Computed values

Q: What does PET-OMat-S (machine-learned potential) give for orthorhombic WVC₂ [Amm2, #38]?
A: The atomic volume is 9.9 Å³ per atom.

Q: What does PET-OMAD-S+D3(BJ) (machine-learned potential) give for CdI2-type SiS₂ [P-3m1, #164] (pressurized to 4.5 GPa)?
A: The atomic volume is 15.5 Å³ per atom.
Measurements on SiS2 (I-42d) at ambient pressure find a volume of 21.34 Å³/atom (diffraction).

Task: estimate the MACE-MPA-0 (machine-learned potential) result for rhombohedral BaRhCu₂ [R-3m, #166].
Answer: atomic volume 22.6 Å³ per atom

Task: estimate the Stillinger-Weber (force field) result for orthorhombic Zn₅STe₄ [Imm2, #44].
Answer: atomic volume 26.5 Å³ per atom

Q: What does PET-MAD-S 1.6 (machine-learned potential) give for tetragonal Pd₄Te [P-42₁c, #114]?
A: The atomic volume is 17.1 Å³ per atom.

Q: What does r2SCAN give for inverse Heusler Mn₂RuSn [F-43m, #216] (ε_biax = -1% in the (111) plane)?
A: The atomic volume is 15.5 Å³ per atom.

Task: estimate the HSE03 result for rhombohedral Co₂PdSn₄ [R-3m, #166].
Answer: atomic volume 18.6 Å³ per atom

Q: What does vdW-DF2 give for cubic TiCoCuSn [F-43m, #216]?
A: The atomic volume is 15.6 Å³ per atom.

Q: What does LCBOP (force field) give for cubic diamond (C) (ε_[111] = +2.4%, uniaxial)?
A: The atomic volume is 5.8 Å³ per atom.
Experiment gives unstrained C (Fd-3m) a volume of 5.67 Å³/atom (diffraction).

Task: estimate the PBEsol result for cubic CaZn₂Sn [Fm-3m, #225].
Answer: atomic volume 20.5 Å³ per atom

Task: estimate the r2SCAN+rVV10 result for orthorhombic Ta₃NbNi₂ [Fmm2, #42].
Answer: atomic volume 15.4 Å³ per atom

Task: estimate the PBEsol result for monoclinic Nb₉Fe₂Ru [C2/m, #12] (ε_biax = +2% in the (001) plane).
Answer: atomic volume 16.1 Å³ per atom